1. Pt4Sn3SiS4 (P1): DFT-HSE06 calculated band-gap energy 1.12 eV
2. CuWTi2 (P4/mmm, tetragonal), fixed Ti2WAl cell: r2SCAN-L calculated band-gap energy 0.00 eV
3. Ni2LaZnAs2 (P-3m1, trigonal), fixed MgLaNi2As2 cell: r2SCAN+rVV10 calculated band-gap energy 0.00 eV
4. Sn3SiO8 (Cmmm), on the lattice of Sn3GeO8: BLYP calculated band-gap energy 0.26 eV
5. ordered AgGe2Sb2.5As0.5 (Cm, monoclinic): DFT-r2SCAN calculated band-gap energy 0.00 eV
6. ordered Mg0.5Cd2.5Pt2Au (I4/mmm, tetragonal): r2SCAN+SOC calculated band-gap energy 0.00 eV
7. Fe2MnTi3 (P4/mmm, tetragonal), under 4 GPa pressure: DFT-r2SCAN calculated band-gap energy 0.00 eV
8. AlGa2PN2 (Imm2, orthorhombic): OFR2 calculated band-gap energy 0.00 eV
9. HgAu2SiTe4 (I-42m, tetragonal): LDA+U calculated band-gap energy 0.00 eV
10. BaCO3 (R3m, rhombohedral): DFT-PBEsol calculated band-gap energy 4.51 eV
11. ordered PbS0.5Se0.5 (C2/m, monoclinic), under biaxial strain of -3% in the (001) plane: HSE12s (remark: doubtful: the gap is so narrow that the bands may be crossed or inverted) calculated band-gap energy 0.06 eV [lab value: unstrained PbS0.5Se0.5 (alloy, Fm-3m): band gap 0.33 eV (300 K)]
12. CuPdSrGe2 (I-4m2, tetragonal), under 12 GPa pressure: DFT-PBEsol calculated band-gap energy 0.00 eV
13. Cs3RbNa2As2 (P3m1), on the lattice of Cs3RbNa2P2: DFT-r2SCAN calculated band-gap energy 0.70 eV
14. Ba2Al3Si (P-6m2), on the lattice of Ba2Ga3Si: r2SCAN+SOC calculated band-gap energy 0.00 eV
15. ZrO2 (P42/nmc): DFT-HSE06 calculated band-gap energy 5.71 eV [lab value: band gap 5.8 eV (tetragonal)]
16. CaNa2GeCl6 (R3, rhombohedral), under 1 GPa pressure: DFT-HSE06 calculated band-gap energy 5.06 eV
17. ZrRh2Cu (P4/mmm): DFT-r2SCAN calculated band-gap energy 0.00 eV
18. ordered Mg0.25Cd0.5Hg0.25S (Amm2, orthorhombic): r2SCAN+D3(BJ) calculated band-gap energy 1.31 eV
19. ordered Mg2.5Cd0.5Zn2Sn (I4/mmm, tetragonal), under biaxial strain of +2.4% in the (001) plane: DFT (LDA) calculated band-gap energy 0.00 eV
20. RuLiF6 (P312, trigonal), biaxially strained by +3% in the (11-20) plane, cell otherwise fixed: DFT-HSE06 calculated band-gap energy 3.58 eV
21. RbSbTe2 (R3m, rhombohedral): DFT-HSE06 calculated band-gap energy 1.05 eV
22. MgLiKTe2 (P3m1, trigonal): SCAN0 calculated band-gap energy 3.64 eV
23. MnAu5 (Cmmm), on the lattice of MnPd5: PBEsol+DMFT calculated band-gap energy 0.00 eV
24. AlCu (Pnma, orthorhombic): r2SCAN-L calculated band-gap energy 0.00 eV [lab value: AlCu (C2/m): band gap 0 eV (metallic, no gap)]
25. IrTiLiSi (F-43m, cubic): DFT-HSE06 calculated band-gap energy 1.81 eV
26. V2Co3O8 (P-1, triclinic): DFT-PBEsol (remark: doubtful: the gap is so narrow that the bands may be crossed or inverted) calculated band-gap energy 0.09 eV
27. SrGe2Br6 (C2/m, monoclinic): DFT-HSE06 calculated band-gap energy 3.30 eV
28. ordered AlP0.25As0.75 (P-4m2, tetragonal), under biaxial strain of +1% in the (001) plane: DFT-HSE06 calculated band-gap energy 2.02 eV
29. GaNb2C MAX phase (P63/mmc, hexagonal), under biaxial strain of -0.75% in the (0001) plane: DFT-HSE06 calculated band-gap energy 0.00 eV
30. cadmoselite (CdSe), ε_[11-20] = -0.75%, uniaxial: PBEsol+D3 calculated band-gap energy 0.46 eV [lab value: CdSe (P63mc): band gap 1.75 eV (n-type)]
31. ordered In0.5Al0.5P (P3m1, trigonal), ε_[0001] = -1.5%, uniaxial: DFT-HSE06 calculated band-gap energy 2.28 eV [lab value: In0.5Al0.5P (alloy, F-43m): smallest direct gap 2.61 eV (film, 6e+17 carriers per cm³, p-type cladding layer in laser structure, photoreflectance)]
32. SnCuBa (P-6m2, hexagonal), fixed BaAuSn cell: DFT-PBEsol (remark: doubtful: it relaxed to a cell whose proportions differ from the given one's by over 8%) calculated band-gap energy 0.00 eV